Calculated properties

When theta-CuGa2 (P4/mmm) is calculated with DFT (PBEsol), the lowest zone-center optical phonon frequency (negative if imaginary) is 70.56 cm^-1.

We ran GFN1-xTB (tight binding) on ordered GaP₀.₅As₀.₅ (P3m1) and found that its mean atomic volume is 23.2 Å^3/atom.

We ran rSCAN on Ga2AlAs3 (P3m1) (-1.5% biaxial strain in the (0001) plane) and found that its calculated lowest direct band-gap energy E_dir is 1.375 eV.

We ran rev-vdW-DF2 on ScB₂N₃ (P6₃/mmc) and found that its crystal density is 2.663 g/cm3, its average nearest-neighbor distance is 1.719 Å, its a is 2.975 Å, its c lattice constant is 17.67 Å and its ⟨dNN⟩ (Sc site, 3-fold coordination) is 1.718 Å.

When Pd3Li (Pm-3m) (on the lattice of Pd3Sn) is calculated with revPBE (remark: without LO-TO splitting), the highest optical phonon frequency at Γ is 244 cm^-1.

When Zr₂PbBaO₆ (Pmm2) ((001) in-plane biaxial strain of +1%) is calculated with DFT (r2SCAN) (remark: doubtful), the hole conductivity effective mass (directional harmonic mean) is 1.697 m_0.

We ran SevenNet-0 (machine-learned potential) on MgCd3Se2Te2 (P3m1) (remark: without LO-TO splitting) and found that its highest optical phonon frequency at Γ is 238 cm^-1.

We ran rev-vdW-DF2 on ordered WS₀.₂₅Se₁.₅Te₀.₂₅ (Cm) (-2.25% (100) biaxial strain, out-of-plane dimension fixed) and found that its calculated bandgap energy is 0.86 eV.

When alpha-tin ((001) in-plane biaxial strain of -1.5%) is calculated with DFT (r2SCAN), the crystal density is 5.657 g/cm3, the average nearest-neighbor distance is 2.829 Å, the shortest bond length from Sn to its first coordination sphere is 2.829 Å, the distance from Sn to its farthest first-shell neighbor is 2.829 Å and the perpendicular strain ε⊥ along the (001) normal is 1.414 %. Experimentally, unstrained Sn (Fd-3m) has a density of 5.7 g/cm³ (less dense allotrope).

When a free-standing 2D crystal of ordered MnSe₀.₇₅Te₀.₂₅ (+1.5% uniaxial strain along the shortest lattice vector) is calculated with WC (remark: doubtful), the work function Φ is 4.07 eV.

We ran DFT (PBEsol) on CoAl2 (P-3m1) and found that its crystal density is 4.691 g/cm3, its average nearest-neighbor distance is 2.428 Å, its a is 2.759 Å, its c lattice constant is 6.063 Å and its ⟨dNN⟩ (Co site, 6-fold coordination) is 2.428 Å.

When H-phase AlTi₂C is calculated with DFT (PBE), the mean atomic volume is 14.0 Å^3/atom.

We ran HSE06@PBE on MgSbF₅ (P2₁/c) ((010) in-plane biaxial strain of -0.8%) and found that its calculated lowest direct band-gap energy E_dir is 5.500 eV.

We ran DFT (PBEsol) on WHf₄C₅ (R-3m) (+2.4% axial strain in the [0001] direction) and found that its a is 3.195 Å, its c lattice constant is 40.36 Å, its crystal density is 13.37 g/cm3, its average nearest-neighbor distance is 2.267 Å, its shortest bond length from C to its first coordination sphere is 2.216 Å and its distance from C to its farthest first-shell neighbor is 2.314 Å.

We ran DFT (r2SCAN) on Heusler TiFe2Sn (Fm-3m) (-1.6% biaxial strain in the (001) plane) and found that its mean atomic volume is 13.2 Å^3/atom. As measured, unstrained TiFe2Sn (Fm-3m) has a volume of 13.96 Å³/atom (diffraction).

When In2AuSb3 (P-3m1) is calculated with PET-OMat-S (machine-learned potential), the Hill shear modulus is 10.75 GPa, the Hill-averaged Young's modulus is 29.91 GPa, the C11 is 57.08 GPa, the C12 is 32.93 GPa, the C13 is 44.92 GPa and the C33 is 57.44 GPa.

We ran PET-OMAD-S (machine-learned potential) on Ti2PdCoSi4 (Pm) (at 3 GPa) and found that its mean atomic volume is 13.4 Å^3/atom.

When Mo2Se3Te (P3m1) (-0.8% biaxial strain in the (0001) plane) is calculated with PBE+D3(BJ), the a is 3.305 Å, the c lattice constant is 13.01 Å, the crystal density is 7.511 g/cm3, the average nearest-neighbor distance is 2.557 Å, the shortest bond length from Mo to its first coordination sphere is 2.522 Å and the distance from Mo to its farthest first-shell neighbor is 2.700 Å.

When HfSi₂O₆ (C222) is calculated with DFT (r2SCAN), the crystal density is 3.623 g/cm3, the average nearest-neighbor distance is 1.650 Å, the a is 5.166 Å, the b-axis lattice constant is 9.826 Å, the c lattice constant is 5.971 Å and the ⟨dNN⟩ (Hf site, 4-fold coordination) is 1.935 Å.

When WMo3Se8 (Pmm2) is calculated with r2SCAN+rVV10, the mean atomic volume is 20.7 Å^3/atom.

When B₂NP (P-6m2) is calculated with rev-vdW-DF2, the lowest zone-center optical phonon frequency (negative if imaginary) is -207.4 cm^-1.

When SiGe7 (P-43m) (-0.8% biaxial strain in the (111) plane) is calculated with DFT (PBEsol), the elastic strain energy is 1.625 meV per atom and the avg. in-plane stress (+ = tension) is -1.440 GPa.

We ran DFT (PBE) on ordered LiCl₀.₂₅I₀.₇₅ (Cm) (P = 0.5 GPa) and found that its mean atomic volume is 29.4 Å^3/atom.

When NbGe₂ (niobium digermanide) (I4/mmm) is calculated with DFT (PBE), the DOS near EF (about ±0.2 eV) is 0.316 states/eV per atom, the average electron speed at the Fermi level is 6.908 10⁵ m/s, the Hill shear modulus is 114.2 GPa, the Hill-averaged Young's modulus is 269.0 GPa, the C11 is 225.7 GPa and the C12 is 112.2 GPa.